{"formula": "(110)-oriented MgNi2Sc3 surface", "sg": "P4/mmm", "case": "8.9 Å thick film", "xc": "HSE06 hybrid DFT", "computed band gap [eV]": 0.0}
{"formula": "AuSb3Sn4", "sg": "Pmn21", "case": "Li(Sn) center (site 1 of 3), 1 in every 16 substituted", "xc": "r2SCAN meta-GGA", "lattice constant a [Å]": 9.144, "lattice constant b [Å]": 8.066, "lattice constant c [Å]": 7.467, "mean distance from the doped site to its 4 nearest neighbours [Å]": 2.813, "change in volume per atom [%]": -1.666}
{"formula": "C2NZr3", "sg": "P-3m1", "xc": "r2SCAN+SOC", "density of states within about 0.2 eV of the Fermi level [states/eV per atom]": 0.167}
{"formula": "Au4Ba3Mg4", "sg": "Immm", "case": "v(Ba)× center (14-fold site), supercell size: 33 atoms", "xc": "r2SCAN+SOC", "density of states within about 0.4 eV of the Fermi level [states/eV per atom]": 0.488}
{"formula": "Bi5La8Si", "sg": "I-4", "case": "Si(Bi)× center (site 2 of 2), supercell size: 28 atoms", "xc": "r2SCAN meta-GGA", "density of states within about 0.4 eV of the Fermi level [states/eV per atom]": 0.869}
{"formula": "Zr2Pt2Ga", "sg": "C2/c", "case": "(100) surface, 4.4 Å film", "xc": "HSEsol", "work function [eV]": 3.6}
{"formula": "Ti4C2AsSe", "sg": "P-6m2", "case": "neutral C vacancy, 32-atom cell, from the pure elements", "xc": "r2SCAN meta-GGA", "defect formation energy [eV]": 2.9}
{"formula": "(100)-oriented CoNb8 surface", "sg": "I4/mmm", "case": "19.2 Å thick film", "xc": "DFT (PBEsol)", "mean distance to the nearest neighbour [Å]": 2.699, "distance between the film's outermost nuclei [Å]": 17.38, "shortest distance between two atoms [Å]": 2.501}
{"formula": "molybdenum(IV) telluride (MoTe2)", "sg": "P-6m2", "case": "atomically thin sheet, 4L", "xc": "DFT-LDA", "electron affinity [eV]": 4.0, "measured": "MoTe2 (P63/mmc): electron affinity = 4.14 eV (film, 5.6 nm, UPS valence edge combined with the Tauc gap)"}
{"formula": "Si2Te", "sg": "Cmcm", "case": "sheet, 3 layers", "xc": "r2SCAN meta-GGA", "work function [eV]": 4.1}
{"formula": "AsCa2Cu2Sb", "sg": "P-6m2", "xc": "MACE-MPA-0 (machine-learned potential)", "bulk modulus [GPa]": 56}
{"formula": "LuN6W2Y", "sg": "C2/c", "xc": "DFT (PBEsol)", "energy of mixing from YWN3 and LuWN3 in the C2/c structure [meV/atom]": 11.44, "hole mass (harmonic mean over directions) [m_e]": 0.872}
{"formula": "AlAu2BaSn", "sg": "P4/nmm", "case": "Sn(Au)× center (4-fold site), supercell size: 30 atoms", "xc": "HSEsol", "density of states within about 0.4 eV of the Fermi level [states/eV per atom]": 0.368}
{"formula": "Mg6CuZn", "sg": "I4/mmm", "xc": "PET-MAD-S 1.6 (machine-learned potential)", "shear modulus (Hill average) [GPa]": 22.50, "Young's modulus (Hill average) [GPa]": 57.72, "elastic constant C11 [GPa]": 83.98, "elastic constant C12 [GPa]": 15.76, "elastic constant C13 [GPa]": 39.70, "elastic constant C33 [GPa]": 46.07}
{"formula": "(10-11)-oriented CoIn surface", "sg": "P6/mmm", "case": "10.4 Å thick film", "xc": "r2SCAN+rVV10", "density of states within about 0.2 eV of the Fermi level [states/eV per atom]": 0.415, "spin polarisation near the Fermi level [%]": -8.23, "largest spin moment on one atom [μB]": 1.745}
{"formula": "CaWO4", "sg": "I41/a", "case": "(101) surface, 14.2 Å film", "xc": "vdW-DF-C09", "electron affinity [eV]": 1.7}
{"formula": "Co3Ir6ScZr2", "sg": "C2/m", "xc": "BEEF-vdW", "energy of formation [eV per atom]": -0.5}
{"formula": "carbon (C)", "sg": "R-3m", "case": "S(C) center (site 1 of 2), 6.25% S substitution", "xc": "r2SCAN+rVV10", "lattice constant a [Å]": 2.486, "mean distance from the doped site to its 3 nearest neighbours [Å]": 1.707, "change in volume per atom [%]": 8.190}
{"formula": "Mg2P4SiSn", "sg": "I-4", "case": "Ge(Sn) center, 1 in every 8 substituted", "xc": "MACE-MPA-0 (machine-learned potential)", "substitution energy [eV]": 0.1}
{"formula": "NiPd4", "sg": "I4/mmm", "xc": "vdW-DF-cx", "volume [Å³ per atom]": 14}
{"formula": "CSi7", "sg": "Pm", "xc": "AM05", "density of states within about 0.4 eV of the Fermi level [states/eV per atom]": 0.107}
{"formula": "CuBiS2", "sg": "R-3m", "case": "(11-20) surface, 4.2 Å film", "xc": "HSE06 hybrid DFT", "ionization potential [eV]": 5.8}
{"formula": "Ni2B", "sg": "I4/mcm", "case": "Cl substituting for B, 1 in 8", "xc": "r2SCAN meta-GGA", "substitution energy [eV]": 4.2}
{"formula": "(010)-oriented Au3Mg8Sn2 surface", "sg": "Cmmm", "case": "20.5 Å thick film", "xc": "DFT (PBEsol)", "surface energy [J/m²]": 0.9}
{"formula": "Ta3TeI7", "sg": "P63mc", "case": "sheet, 1 layer", "xc": "HSE06+D3(BJ)", "remark": "doubtful", "ionization potential [eV]": 5.7}
{"formula": "(010)-oriented sigma-dinickel diphosphate surface", "sg": "P21/c", "case": "4.9 Å thick film", "xc": "HSE06 hybrid DFT", "remark": "not the ground state", "net moment [μB per atom]": 0.4}
{"formula": "Au2In3", "sg": "P-3m1", "xc": "vdW-DF3-opt2", "density of states within about 0.4 eV of the Fermi level [states/eV per atom]": 0.380}
{"formula": "S2Se4Sn2Zr", "sg": "C2/m", "case": "atomically thin sheet, 1-layer slab", "xc": "rVV10", "energy of formation [eV per atom]": -0.6}
{"formula": "O9PbTi8", "sg": "R3m", "case": "middle dopant pair", "xc": "PET-MAD-S 1.6 (machine-learned potential)", "interaction energy of the pair (negative for attraction) [eV]": -0.971}
{"formula": "(010)-oriented HgS2Te3Zn4 surface", "sg": "Cm", "case": "8.3 Å thick film", "xc": "HSE06 hybrid DFT", "electron affinity [eV]": 3.5}
{"formula": "Al2Co3NiPtTi3", "sg": "Cm", "xc": "r2SCAN meta-GGA", "density [g/cm³]": 7.835, "mean distance to the nearest neighbour [Å]": 2.530, "lattice constant a [Å]": 12.65, "lattice constant b [Å]": 4.195, "lattice constant c [Å]": 5.215, "β of the conventional cell [°]": 105.8}
{"formula": "Sn2Ti5Zr", "sg": "Pmm2", "xc": "DFT (PBEsol)", "density of states within about 0.4 eV of the Fermi level [states/eV per atom]": 1.092, "energy of mixing from Ti3Sn and Zr3Sn in the Pmmn structure [meV/atom]": 28.42}